First-principles data

formula, space group, theory, remark, formation energy per atom [eV per atom], expt.
cubic perovskite strontium metagermanate, -, LDA, -, -2.61, -
chalcopyrite CGSe, -, r²SCAN+D3, -, -0.56, formation enthalpy -316.6 kJ/mol
alpha-beryllium dihydride, -, vdW-DF2, -, -0.25, BeH2 (phase not stated): formation enthalpy -19 kJ/mol (298 K)
SbF3, Ama2, BEEF-vdW, -, -2.45, "formation enthalpy -915.5 kJ/mol (orthorhombic, 298 K)"
NaCeP2Se6, P21/c, r²SCAN+rVV10, -, -0.92, -
green phase BaHo2CuO5, -, LDA, -, -3.08, -
Mg2Si, Fm-3m, LDA, -, -0.17, formation enthalpy -63.59 kJ/mol (cubic)
skutterudite LaRu4Sb12, -, r²SCAN, -, -0.41, -
CeAl2, Fd-3m, vdW-DF-cx, -, -0.43, "formation enthalpy -39 kcal/mol, or -0.564 eV/atom (298 K)"
yttrium hypocarbide electride, R-3m, PBE, -, -0.31, -
Ba5Ta4O15, P-3m1, B3LYP, -, -3.29, -
NiSO4·H2O, C2/c, r²SCAN, -, -1.33, -
delta-aluminium oxide hydroxide, Pmn21, optB88-vdW, -, -2.49, "AlO(OH) (boehmite, Cmcm): formation enthalpy -990.4 kJ/mol (298.15 K)"
rock-salt HfC, Fm-3m, r²SCAN, -, -1.09, formation enthalpy -55 kcal/mol (cubic face-centered)
alpha-PdSn2, -, "r²SCAN+rVV10, corrected for spin-orbit coupling", -, -0.36, "formation enthalpy -150 kJ/mol (at 300 K, by direct drop calorimetry)"
alpha-NbO2, I41/a, BEEF-vdW, -, -2.53, formation enthalpy -812 kJ/mol (298 K)
α-germanium(II) selenide, Pnma, PBE+D3, D3 may have made this false, -0.28, "formation enthalpy -50.3 kJ/mol, or -0.261 eV/atom (298.15 K, fluorine combustion calorimetry)"
B2 ScCu, -, vdW-DF-cx, -, -0.29, -
alpha-pentatantalum trisilicide, I4/mcm, MS2, -, -0.54, "formation enthalpy -76 kcal/mol, or -0.412 eV/atom (298 K)"
K4Ge(P2S6)2, C2/c, vdW-DF2, -, -0.72, -
NdB6, Pm-3m, r²SCAN, -, -0.54, formation enthalpy -327 kJ/mol (at 298 K)
wurtzite magnesium telluride, P63mc, "PET-OMat (a learned potential that was trained on PBE), at its own relaxed structure and not DFT's", -, -0.88, "formation enthalpy -209.2 kJ/mol (wurtzite, 298 K)"
Ba2ZnSi2O7, C2/c, HSE06+D3, -, -2.95, -
D024 HfPd3, P63/mmc, r²SCAN, -, -0.88, "formation enthalpy -0.9172 eV/atom (powder, direct synthesis calorimetry)"